r²SCAN predicts that orthorhombic yttrium hafnate (Amm2) has an electronic permittivity by r2SCAN of 4.34. r²SCAN predicts that rhombohedral calcium metatantalate (R32) has a volume of 13 Å³ per atom. In experiments on CaTa2O6 (Pnma), the volume is 12.41 Å³/atom (diffraction). r2SCAN+rVV10 gives monoclinic NaH<sub>2</sub>BS<sub>3</sub>O<sub>12</sub> (C2) a density of 1.99 g/cm³, an energy above competing phases of 33 meV/atom and a cohesive energy of 4.48 eV/atom. r2SCAN+rVV10 gives K2PtP2 (Cmcm) (gap: HSE06, wavelength: 589, thickness: 500) a calculated Kane energy of the transition across the least direct gap of 0.00 eV. r2SCAN+U predicts that monoclinic CuFeVO<sub>5</sub> (C2/c) has an energy of formation of -1.7 eV per atom. optB86b-vdW predicts that orthorhombic Bi<sub>2</sub>ZnO<sub>4</sub> (Cmmm) has a density of 8.31 g/cm³, an energy above competing phases of 214 meV/atom and a states at Fermi level of 0.05 per eV per atom. r²SCAN predicts that Ca2Pt9B5 (Cm) has a density of 12.85 g/cm³, a cohesive energy of 5.96 eV/atom and a states at Fermi level of 0.25 per eV per atom. r2SCAN+U predicts that orthorhombic FeGaSb<sub>2</sub>O<sub>8</sub> (Pmmm) has a net moment of 0.0 μB per atom. r²SCAN gives cubic CaMoF<sub>3</sub> (Pm-3m) a density of 3.80 g/cm³ and a cohesive energy of 4.33 eV/atom. r²SCAN predicts that tetragonal BaSrZr<sub>2</sub>O<sub>3</sub>N<sub>2</sub> (P4/nmm) has a net moment of 0.0 μB per atom. r2SCAN+D4 gives CdI2-type GeI2 (P-3m1) (no spin) a density of 4.99 g/cm³. GGA-PBE predicts that trigonal Na<sub>4</sub>(N<sub>3</sub>)I<sub>3</sub> (P-3m1) has a calculated least direct gap of 1.54 eV. GGA-PBE predicts that hexagonal LiBaSb (P6<sub>3</sub>/mmc) has a density of 4.59 g/cm³, an energy above competing phases of -89 meV/atom and a cohesive energy of 3.03 eV/atom. r2SCAN+rVV10 predicts that trigonal MgGaSe<sub>2</sub>Br (P3m1) has an energy of formation of -1.2 eV per atom. GGA-PBE predicts that cubic Hf<sub>4</sub>Ru<sub>7</sub>As<sub>6</sub> (Im-3m) has a density of 11.47 g/cm³, a cohesive energy of 5.96 eV/atom and a states at Fermi level of 0.52 per eV per atom. HSE predicts that triclinic Ir<sub>2</sub>TeI<sub>4</sub> (P-1) has a calculated least direct gap of 1.95 eV. r²SCAN gives monoclinic Hf<sub>4</sub>Zr<sub>2</sub>N (C2/m) a volume of 20 Å³ per atom. GGA-PBE predicts that cubic cobalt diselenide (Pa-3) has a density of 7.19 g/cm³, an energy above competing phases of 36 meV/atom, a cohesive energy of 3.70 eV/atom and a states at Fermi level of 0.45 per eV per atom. Experiment gives it a density of 7.162 g/cm³ (trogtalite, 298 K, X-ray cell volume). r2SCAN+rVV10 predicts that monoclinic PdTeS (Pc) has a net moment of 0.0 μB per atom. r2SCAN+rVV10 predicts that tetragonal Ba<sub>2</sub>Mn<sub>2</sub>SnAs<sub>4</sub> (P-4m2) has a net moment of 0.0 μB per atom. r²SCAN predicts that monoclinic copper diselenite (C2/c) has a volume of 16 Å³ per atom. Experiment gives it a volume of 13.97 Å³/atom (292 K, diffraction). GGA-PBE predicts that B2C3N2 (P-6) has a volume of 13 Å³ per atom. r²SCAN predicts that tetragonal YbYAs (I4/mmm) has a density of 7.25 g/cm³, an energy above competing phases of 170 meV/atom, a cohesive energy of 4.05 eV/atom and a states at Fermi level of 0.76 per eV per atom. HSE predicts that hexagonal K<sub>4</sub>BaS<sub>3</sub> (P6<sub>3</sub>/mmc) has a calculated band gap of 3.2 eV.